First-principles data

Compound, Space group, System, Theory, Volume per atom [Å3/atom], expt.
beta-silicon carbide, -, P = 2 GPa, PBEsol+D3(BJ), 10.1, SiC (F-43m) at ambient pressure: volume 10.35 Å³/atom (diffraction)
MnFeAs, P-62m, +2% biaxial strain in the (0001) plane, PET-OMat-S (machine-learned potential), 13.3, unstrained MnFeAs (P-62m): volume 13.38 Å³/atom (diffraction)
Pb2SnSeTe2, "Cm, no. 8", "biaxial ε∥ = -1.5%, (100) plane", MACE-MPA-0 (machine-learned potential), 32.5, -
ordered Zr0.25Ti0.75O2, "Immm, no. 71", -, PET-OMat-S (machine-learned potential), 11.3, -
B2S2Te, "I41md, no. 109", -, PBE, 17.1, -
Y2Zn17, "R-3m, no. 166", -, PET-OMat-S (machine-learned potential), 16.1, volume 16.07 Å³/atom (diffraction)
antiperovskite Ti3AlN, -, -, PBEsol, 13.7, -
Ru3Ni, "Pmmm, no. 47", "biaxial ε∥ = -1%, (001) plane", PBE, 13.0, -
ordered SnS1.75Se0.25, "Cm, no. 8", "biaxial ε∥ = +3%, (100) plane", PBE+D3(BJ), 23.6, -
CoPdSi2, "P21, no. 4", under uniaxial strain of -2.4% in the [100] direction, LDA, 11.9, -
Ba2ZrSnO6, "P4/mmm, no. 123", "biaxial ε∥ = -0.5%, (001) plane", rigid-ion Morse (force field), 14.3, -
NaCrWS4, "P2/m, no. 10", -, MACE-MPA-0 (machine-learned potential), 20.2, -
BaMnWSnO6, "F-43m, no. 216", -, CHGNet 0.3.0 (machine-learned potential), 14.0, -
Ca3CdF8, "Pm-3m, no. 221", -, PBE+D3(BJ), 13.6, -
hexagonal sodium bismuthide, "P63/mmc, no. 194", -, PET-OMat-S (machine-learned potential), 31.9, -
ordered CdS0.5Te0.5, "R3m, no. 160", under uniaxial strain of +2% in the [1-100] direction, PET-MAD-S 1.6+D3(BJ) (machine-learned potential), 29.6, -